{"compound": "rhombohedral strontium titanate", "space_group": "R3m, rhombohedral", "lab value": "SrTiO3 (cubic perovskite): smallest direct gap = 3.75 eV (298 K, Gamma-Gamma)", "method": "PBEsol+U", "remark": "doubtful", "computed lowest direct band-gap energy E_dir [eV]": 2.615}
{"compound": "orthorhombic GeWO5", "space_group": "Pmc2_1, orthorhombic", "method": "mBJ", "computed lowest direct band-gap energy E_dir [eV]": 0.493}
{"compound": "HfZrS4", "space_group": "P-3m1", "system": "-4.5% uniaxial strain along [1-100]", "method": "HSE06@PBE", "computed lowest direct band-gap energy E_dir [eV]": 2.307}
{"compound": "α-silicon nitride", "lab value": "optical gap = 5.6 eV (powder, diffuse reflectance edge)", "method": "PBE0@PBE", "computed lowest direct band-gap energy E_dir [eV]": 6.898}
{"compound": "anti-CdCl2-type cesium oxide", "space_group": "R-3m, rhombohedral", "system": "(0001) plane strained biaxially by -2.25%", "lab value": "unstrained Cs2O (R-3m): smallest direct gap = 2.2 eV (powder, 4.2 K, optical absorption)", "method": "HSE06@PBE", "computed lowest direct band-gap energy E_dir [eV]": 2.950}
{"compound": "orthorhombic SrPbZrTiO6", "space_group": "Pmm2, orthorhombic", "method": "DFT-r2SCAN", "computed lowest direct band-gap energy E_dir [eV]": 3.329}
{"compound": "PtSeTe", "system": "two-dimensional (2D) nanosheet", "method": "DFT-PBEsol", "computed lowest direct band-gap energy E_dir [eV]": 1.214}
{"compound": "monoclinic TiSi2O6", "space_group": "C2, monoclinic", "method": "DFT-r2SCAN", "computed lowest direct band-gap energy E_dir [eV]": 4.636}